DFT results

[r2SCAN+U+rVV10] CuSiO3 in P-62m: calculated band gap = 2.34 eV; vs experiment: CuSiO3 (dehydrated dioptase, R-3): band gap 3.52 eV (powder, 300 K, UV-VIS reflectance)
[evGW0] As2 In3 K1 Se2 in #119: calculated band gap = 1.33 eV
[PBE0] barium strontium beryllium oxide (Ba23Sr6BeO30) in #1: calculated band gap = 4.32 eV
[HSEsol] potassium bismuth gold chloride (K24Bi7AuCl48) in #2: calculated band gap = 2.00 eV
[HSE06+D3] Be1 Se1 Te1 Zn1 in #160: calculated band gap = 2.59 eV
[r2SCAN+rVV10] ordered Cd0.75Zn0.25Te in #186: calculated band gap = 1.33 eV
[DFT-r2SCAN] damiaoite (PtIn2): calculated band gap = 0.00 eV
[DD-r2SCANH with spin-orbit coupling] LiSr3AlSb2Se2 in P2/m: calculated band gap = 1.36 eV
[r2SCAN+rVV10] Be3 Se2 Te1 in #156: calculated band gap = 2.01 eV
[DD-r2SCANH with spin-orbit coupling] BaAu2O4 in I41/a: calculated band gap = 3.26 eV
[DFT-HSE06] cubic perovskite SrSnO3: calculated band gap = 3.15 eV; vs experiment: SrSnO3 (Pnma): band gap 4.16 eV
[LAK] Be4 Ca1 Mg3 P16 Si8 in #1: calculated band gap = 1.83 eV
[DD-r2SCANH] B5 C7 Si7 in #8: calculated band gap = 3.33 eV
[DFT-HSE06] strontium bismuth telluride (Sr9Bi2Te6) in #162: calculated band gap = 0.86 eV
[DFT-HSE06] barium lanthanum oxide (BaLa2O4) in #62: calculated band gap = 4.51 eV
[DFT-HSE06] double perovskite Ca3WO6: calculated band gap = 4.72 eV; vs experiment: band gap 3.6 eV (powder, diffuse reflectance)
[DFT-HSE06] TaNCl2 in P63/m: calculated band gap = 3.16 eV
[DFT-HSE06] O56 Pb1 Sc16 Si15 in #166: calculated band gap = 5.16 eV
[r2SCAN+rVV10] barium mercury selenide (Ba2HgSe2) in #129: calculated band gap = 0.82 eV
[HSEsol] potassium aluminum hydride (K3AlH6) in #14: calculated band gap = 3.94 eV
[DFT-HSE06] Ba8 Hf3 O24 Sb4 in #221: calculated band gap = 4.72 eV
[DFT-HSE06] scandium hafnium oxide (Sc2HfO5) in #63: calculated band gap = 6.58 eV
[DFT-r2SCAN] titanium tantalum mercury boride (Ti4Ta3Hg2B12) in #164: calculated band gap = 0.00 eV
[DFT-r2SCAN] LiCuAlBS4 in Pc: calculated band gap = 2.75 eV